Simulation summary

Within r²SCAN+rVV10, Zr$_2$N$_2$S (P$\bar{3}$m1, trigonal) is found to have a computed band gap of 0.88 eV. As measured, Zr2N2S (P63/mmc) has an optical gap of 2.9 eV (film, nanostructure, 99 nm, ellipsometry). Within DFT (r2SCAN), SrAl$_2$Sb$_2$O$_7$ (R$\bar{3}$, rhombohedral) is found to have a calculated density of 4.28 g cm⁻³, an energy relative to competing phases of 19 meV per atom and a cohesive energy (E$_{coh}$) of 5.35 eV atom⁻¹. La$_2$H$_4$Se (R$\bar{3}$m, rhombohedral) was studied in DFT (r2SCAN), where its atomic volume equals 15.4 Å³ per atom. Within hybrid DFT (HSE06), ZnC$_6$O$_8$N$_2$·2H$_2$O (C2/c, monoclinic) is found to have a computed band gap of 3.08 eV. ordered ZnSn$_{0.0625}$Ge$_{0.5}$Si$_{0.4375}$N$_2$ (P1, triclinic) was studied in r²SCANh, where its computed band gap in the presence of spin-orbit coupling equals 3.69 eV, its calculated density equals 5.68 g cm⁻³ and its energy relative to competing phases equals 13 meV per atom. Within r²SCAN+rVV10, sodium germanate (Cmc2$_1$, orthorhombic) is found to have a formation energy of -1.98 eV atom⁻¹. Within an optimally tuned hybrid with spin-orbit coupling, CuBS$_2$ (I$\bar{4}$2d, tetragonal) is found to have a computed band gap of 2.94 eV. Measurements on it find a band gap of 3.61 eV (powder, UV-Vis diffuse reflectance). Ag2BeSiS4 (I-4) was studied in the study of doping limits (r²SCAN, against HSE06's band edges), where its upper limit of the Fermi level under n-type doping, measured down from the CBM equals 1.68 eV, its p-type pinning level E$_{pin}$ − E$_{VBM}$ equals 0.20 eV and its larger of the n-type and p-type doping limits equals 1.68 eV. Within DFT (r2SCAN), the (001) stannite-type Cu$_2$CdSiTe$_4$ surface is found to have an ionization potential (IP) of 4.79 eV. Cu2BeGeSe4 (I-4) was studied in r²SCAN, with the LDA for the positron, where its bulk positron lifetime equals 207 ps. Within a learned potential, on slabs that it relaxed and DFT didn't, K2NaFeO3 (P-1) is found to have an area-weighted surface energy of the Wulff shape (MLIP-relaxed slabs, no DFT relaxation) of 0.57 J m⁻², a surface area share of the dominant form in the equilibrium morphology (slabs relaxed by ML potential, not DFT) of 24 %, a flatness of the equilibrium crystal shape from slabs relaxed with a machine-learning potential rather than DFT of 1.51, an elongation of the Wulff polyhedron based on surface slabs relaxed by a machine-learned force field instead of DFT of 1.1 and a sphericity Ψ of the Wulff construction from slabs optimized with a machine-learned interatomic potential and not with DFT of 0.87. The (10-12) surface of Sr3(BO3)As (P63/mmc) was studied in band alignment in G0W0 (on r²SCAN's bands) (remark: about 1.0 eV more on a face of like energy), where its G0W0 ionization potential of the most stable surface equals 3.67 eV and its electron affinity from one-shot GW equals 0.22 eV. The (210) surface of TiRhSi (Pnma) was studied in RPBE, where its adsorption energy of CO calculated with the RPBE functional equals -1.464 eV. FeHfI$_6$ (P$\bar{3}$1c, trigonal) was studied in r²SCAN+rVV10, where its formation energy equals -0.76 eV atom⁻¹. the (010) CaLaMnNbO$_6$ surface (Pc, monoclinic) was studied in r²SCAN+U, where its adsorption energy of atomic hydrogen on a surface anion equals 0.53 eV. As$_{16}$S$_{17}$ (P2, monoclinic) was studied in hybrid DFT (HSE06), where its computed band gap equals 2.31 eV.